DFT results

compound & symmetry & functional & result & measured \\
\hline
cubic Co1 Ga1 Mg1 Ni1 & #216 & r²SCAN & average partial charge on magnesium by Bader partitioning 1.59 e; average partial charge on cobalt by Bader partitioning -0.60 e; average partial charge on nickel by Bader partitioning -0.84 e; average partial charge on gallium by Bader partitioning -0.14 e & - \\
rhombohedral Fe2 Mg1 O6 Sn1 & #146 & r2SCAN+U & magnitude of the Fe spin magnetic moment with spin-orbit coupling 3.92 μ_B & - \\
Rb6HgO2 & P-31m & r2SCAN+rVV10 & E$_{form}$ -0.75 eV per atom & - \\
monoclinic K1 Nd1 O3 Pd1 & #12 & r²SCAN & compression modulus 83 GPa & - \\
tetragonal As2 La1 Pd4 & #136 & r²SCAN & electric field gradient (EFG) V$_{zz}$ at lanthanum nuclei -5.06 ×10²¹ V/m²; asymmetry parameter η of the La EFG tensor 0.60; La NQCC (absolute value) 25.2 MHz; La NQR frequency ν$_{NQR}$ (highest line) 5.20 MHz; electric field gradient (EFG) V$_{zz}$ at arsenic nuclei -14.4 ×10²¹ V/m²; asymmetry parameter η of the As EFG tensor 0.66 & - \\
monoclinic As1 F1 Ni1 & #4 & r²SCAN & linear pressure coefficient of E$_g$ -11.7 meV/GPa; theoretical change in band gap per unit volumetric strain 1.13 eV; theoretical dE_g^dir/d ln V 1.59 eV; d ln M/d ln V 0.97; bulk modulus −V(∂P/∂V) 96.3 GPa & - \\
Li2PaSn3Se6 & C2/m & r2SCAN+rVV10 & electric field gradient (EFG) V$_{zz}$ at lithium nuclei -0.021 ×10²¹ V/m²; asymmetry parameter η of the Li EFG tensor 0.12; Li NQCC (absolute value) 0.020 MHz; Li NQR frequency ν$_{NQR}$ (highest line) 0.010 MHz & - \\
Zr3Pt3As4 & I-43d & r²SCAN & E$_{form}$ -1.00 eV per atom & - \\
monoclinic Cu2 Pt3 Zn4 & #12 & r²SCAN & elastic stiffness constant C$_{44}$ 73.8 GPa; elastic stiffness constant C$_{55}$ 39.8 GPa; elastic stiffness constant C$_{66}$ 70.3 GPa; elastic stiffness constant C$_{15}$ 20.9 GPa; elastic stiffness constant C$_{25}$ -5.9 GPa; elastic stiffness constant C$_{35}$ -16.8 GPa & - \\
orthorhombic Cu8 Mg1 Zn2 & #71 & r²SCAN & mean Mg Bader volume 5.7 Å^3; mean Cu Bader volume 13.6 Å^3; mean Zn Bader volume 13.0 Å^3 & - \\
C8H8CuN10O4 & P21/c & r2SCAN+rVV10 & mean atomic volume 10.1 Å³/atom & - \\
Y2Ni & Pnma & r²SCAN & average partial charge on yttrium by Bader partitioning 1.26 e; average partial charge on nickel by Bader partitioning -2.51 e & - \\
trigonal Ac3 Fe2 Li1 O9 & #164 & HSE06 & theoretical spin-resolved band gap (one channel) 3.10 eV & - \\
triclinic F8 Pb2 W1 & #2 & r2SCAN+U+rVV10 & occupation n_2p per F atom 5.6; mean energy of the filled fluorine 2p states measured from the valence band edge -4.70 eV & - \\
Ag2MgCoF6 & P21/c & r2SCAN+U & linear pressure coefficient of E$_g$ -2.9 meV/GPa; theoretical change in band gap per unit volumetric strain 0.27 eV; theoretical dE_g^dir/d ln V 0.23 eV; d ln M/d ln V -0.01; bulk modulus −V(∂P/∂V) 96.1 GPa & - \\
triclinic Cr1 Fe2 Se4 & #2 & r²SCAN & shortest Fe–Se distance 2.42 angstrom; shortest Cr–Se distance 2.55 angstrom & - \\
KBiVCl6 & P-31c & r2SCAN+U+rVV10 shifted to the HSE06 gap & RI at 589 nm (polarization ⊥ c) 1.93; RI at 589 nm (along c) 1.86 & - \\
monoclinic Mg1 Rb1 Sn1 & #12 & r²SCAN & hull distance 29 meV per atom; cohesive energy 2.16 eV per atom; density ρ 3.52 g/cc; heat of formation with spin-orbit effects included -0.256 eV per atom & - \\
trigonal Ag3 Li17 Sn6 & #157 & r²SCAN & occupation n_4d per Ag atom 9.8; DOS-weighted average of E − E$_F$ over occupied Ag 4d states -4.89 eV; occupation n_5s per Sn atom 1.6; DOS-weighted average of E − E$_F$ over occupied Sn 5s states -7.02 eV; occupation n_5p per Sn atom 3.9; DOS-weighted average of E − E$_F$ over occupied Sn 5p states -1.49 eV & - \\
orthorhombic Au3 Cs4 Na1 & #25 & r²SCAN & D(E$_F$) 0.26 per eV per atom & - \\
Sc4Ru2CuGa & R-3m & r²SCAN & electric field gradient (EFG) V$_{zz}$ at copper nuclei 0.21 ×10²¹ V/m²; asymmetry parameter η of the Cu EFG tensor 0.00; Cu NQCC (absolute value) 1.13 MHz; Cu NQR frequency ν$_{NQR}$ (highest line) 0.565 MHz; electric field gradient (EFG) V$_{zz}$ at gallium nuclei -0.24 ×10²¹ V/m²; asymmetry parameter η of the Ga EFG tensor 0.00 & - \\
orthorhombic Ba1 In1 Mg4 & #63 & r²SCAN & electric field gradient (EFG) V$_{zz}$ at barium nuclei 5.64 ×10²¹ V/m²; asymmetry parameter η of the Ba EFG tensor 0.59; Ba NQCC (absolute value) 32.2 MHz; Ba NQR frequency ν$_{NQR}$ (highest line) 17.0 MHz; electric field gradient (EFG) V$_{zz}$ at indium nuclei 3.46 ×10²¹ V/m²; asymmetry parameter η of the In EFG tensor 0.35 & - \\
tetragonal Cu1 Li1 Np2 O2 Se2 & #115 & r2SCAN shifted to the HSE06 gap & theoretical absorption edge offset above E$_g$ 0.10 eV; energy at which direct absorption first reaches 10 per micrometre 2.57 eV; direct optical absorption coefficient α at λ = 589 nm 0.00 per μm; ideal solar cell efficiency for a 0.5 μm thick absorber with direct absorption only 13.7 % & - \\
inverse Heusler Fe$_2$CoAl & - & r2SCAN with spin–orbit coupling & spin-only magnetisation 1.53 T & - \\
triclinic C$_6$H$_{16}$O$_4$SSn & #2 & r2SCAN+rVV10 & mean Sn Bader volume 13.0 Å^3; mean H Bader volume 6.9 Å^3; mean C Bader volume 10.5 Å^3; mean O Bader volume 15.4 Å^3; mean S Bader volume 5.1 Å^3 & - \\
monoclinic B2 Ba1 Mg1 O5 & #5 & r2SCAN shifted to the HSE06 gap & energy at which direct absorption first reaches 1 per micrometre 6.66 eV; theoretical absorption edge offset above E$_g$ 0.49 eV; energy at which direct absorption first reaches 10 per micrometre 8.03 eV; direct optical absorption coefficient α at λ = 589 nm 0.00 per μm; ideal solar cell efficiency for a 0.5 μm thick absorber with direct absorption only 0.0 % & - \\
monoclinic As1 Ge1 Ir1 & #14 & r²SCAN & elastic stiffness constant C$_{11}$ 277 GPa; elastic stiffness constant C$_{12}$ 48.8 GPa; elastic stiffness constant C$_{13}$ 105 GPa; elastic stiffness constant C$_{22}$ 388 GPa; elastic stiffness constant C$_{23}$ 116 GPa; elastic stiffness constant C$_{33}$ 322 GPa & - \\
cubic Bi1 Fr2 I6 Na1 & #225 & r2SCAN+rVV10 & shortest Bi–I distance 3.05 angstrom; shortest Na–I distance 3.07 angstrom; shortest Fr–I distance 4.32 angstrom & - \\
tetragonal Ga1 Mo1 Ta1 Ti1 & #99 & r²SCAN & imaginary part of the interband dielectric function at 0.5 eV 36; imaginary part of the interband dielectric function at 0.75 eV 41; imaginary part of the interband dielectric function at 1 eV 39; imaginary part of the interband dielectric function at 1.25 eV 33; imaginary part of the interband dielectric function at 1.5 eV 31; imaginary part of the interband dielectric function at 2 eV 29 & - \\
Bi2MnTe4 & C2/m & r2SCAN+rVV10 & mean atomic volume 32.2 Å³/atom & Bi2MnTe4 (R-3m): volume = 31.69 Å³/atom (diffraction) \\
hexagonal C3 F1 La2 Na1 O9 & #187 & r²SCAN & E$_g$ (r2SCAN, no SOC) 4.27 eV & - \\
orthorhombic Ag1 Ba2 Pu1 S5 & #36 & r2SCAN+rVV10 & magnetisation μ$_{0M}$ 0.18 T; spin polarization ratio at the Fermi level 49 % & - \\